tetragonal GeSnO₂ (space group #99) by rev-vdW-DF2 → mean atomic volume 16.0 Å3/atom
2H-SiC (space group P63mc) by DFT (LDA) → mean atomic volume 10.1 Å3/atom; vs measured: volume 10.34 Å³/atom (diffraction)
orthorhombic Ba₂PdO₃ (space group #71) by MACE-MPA-0 (machine-learned potential) → mean atomic volume 18.2 Å3/atom; vs measured: volume 17.39 Å³/atom (diffraction)
hexagonal WReS₂Se₂ (space group #187), P = 2 GPa by optB88-vdW → mean atomic volume 19.2 Å3/atom
trigonal HfSiC₂ (space group #156) by MACE-MPA-0 (machine-learned potential) → mean atomic volume 13.1 Å3/atom
hexagonal Co₄SnP (space group #187), P = 16 GPa by MACE-MPA-0 (machine-learned potential) → mean atomic volume 11.4 Å3/atom
tetragonal TaVSe₅ (space group #107), P = 0.5 GPa by DFT (PBEsol) → mean atomic volume 35.8 Å3/atom
orthorhombic Fe₂CoNi (space group #65) by DFT (PBEsol) → mean atomic volume 10.8 Å3/atom
tetragonal MgZnO₂ (space group #115) by PET-OMat-S (machine-learned potential) → mean atomic volume 12.3 Å3/atom
monoclinic SiGe (space group #15) by DFT (r2SCAN) → mean atomic volume 21.3 Å3/atom
monoclinic In₃AlP₂As₂ (space group #8), (001) biaxial strain, ε = -2% by PET-OMat-S (machine-learned potential) → mean atomic volume 25.7 Å3/atom
Si2C3 (space group I-4m2), -1.2% uniaxial strain along [001] by DFT (LDA) → mean atomic volume 9.1 Å3/atom
FeAuNi2 (space group R-3m) by SevenNet-0 (machine-learned potential) → mean atomic volume 13.8 Å3/atom
PdTeSe (space group P3m1) by rev-vdW-DF2 → mean atomic volume 22.9 Å3/atom
orthorhombic SnSiO₄ (space group #65) by DFT (PBEsol) → mean atomic volume 10.0 Å3/atom
orthorhombic LiInHf₂O₆ (space group #25) by DFT (PBEsol) → mean atomic volume 14.0 Å3/atom
Ti2VCo3 (space group P3m1), at 6 GPa by DFT (LDA) → mean atomic volume 11.5 Å3/atom
tetragonal In₄NPAs₂ (space group #82) by GFN1-xTB (tight binding) → mean atomic volume 24.2 Å3/atom
rhombohedral AgAlO₂ (silver aluminate) (space group #160) by DFT (PBE) → mean atomic volume 11.1 Å3/atom; vs measured: AgAlO2 (P63/mmc): volume 11.09 Å³/atom (diffraction)
rhombohedral YZn (space group #166) by DFT (PBEsol) → mean atomic volume 24.1 Å3/atom; vs measured: YZn (Pm-3m): volume 22.56 Å³/atom (diffraction)
trigonal Ga₅BN₄As₂ (space group #156) by optB88-vdW → mean atomic volume 14.1 Å3/atom
rhombohedral Bi₂RuFeO₆ (space group #146), (0001) biaxial strain, ε = +0.5% by MACE-MPA-0 (machine-learned potential) → mean atomic volume 13.1 Å3/atom
rhombohedral TeSO₆ (space group #148) by PET-MAD-S 1.6 (machine-learned potential) → mean atomic volume 9.5 Å3/atom
rhombohedral NbCu₅ (space group #167) by DFT (PBE) → mean atomic volume 13.1 Å3/atom